| compound | space group | system | measured | functional | result |
|---|---|---|---|---|---|
| Na6Ge2O7 | No. 113 | - | - | HSE06 | calculated energy band gap 4.7 eV |
| VTl2NaSe4 | No. 121 | - | - | HSE06 | calculated energy band gap 0.0 eV |
| MoTaBa2O6 | No. 131 | - | - | r²SCAN | total magnetic moment per atom 0.0 Bohr magnetons per atom |
| Ta3K2Se9 | No. 8 | no spin | - | r²SCAN | crystal density 5.15 g/cm^3; energy of cohesion 4.39 eV atom⁻¹; DOS at the Fermi level 0.182 per eV per atom |
| CoMnAs | No. 129 | - | - | GGA-PBE | largest site-resolved magnetic moment 3.12 Bohr magnetons; magnetisation μ_0M 0.00 T; abs(P(E_F)) 0.0 %; lowest energy among non-FM spin configurations, referenced to FM -9.4 meV per magnetic atom |
| MoCr3Co2O8 | No. 166 | - | - | r²SCAN | formation enthalpy -2.0 eV atom⁻¹ |
| MnBa2SiO6 | No. 26 | - | - | r2SCAN+U | volume per atom 15 Å³ per atom |
| Fe2K3F7 | No. 139 | - | - | r2SCAN+U fit to orders, Monte Carlo | antiferromagnetic ordering temperature T_N by total-energy mapping 69 K |
| Cs2AgSbCl6 double perovskite | Fm-3m | - | - | r2SCAN+rVV10 | calculated energy band gap 1.6 eV |
| I3Cl | No. 2 | - | - | r2SCAN+D4 | formation enthalpy -0.1 eV atom⁻¹ |
| Mn2EuKO6 | No. 123 | - | - | r²SCAN | calculated E_g^dir 0.38 eV |
| manganese thiochromite | No. 74 | - | MnCr2S4 (Fd-3m): volume 18.45 Å³/atom (diffraction) | r²SCAN | volume per atom 18 Å³ per atom |
| NiC2N2 | No. 42 | - | NiC2N2 (tetragonal): density 2.393 g/cm³ | r²SCAN | crystal density 2.26 g/cm^3; energy relative to competing phases 299 meV per atom; energy of cohesion 5.60 eV atom⁻¹ |
| PrW2B6 | Immm | - | - | GGA-PBE | volume per atom 11 Å³ per atom |
| PtTeI8 | No. 3 | - | - | optB86b-vdW | volume per atom 38 Å³ per atom |
| AlLi9 | No. 12 | - | - | GGA-PBE | volume per atom 18 Å³ per atom |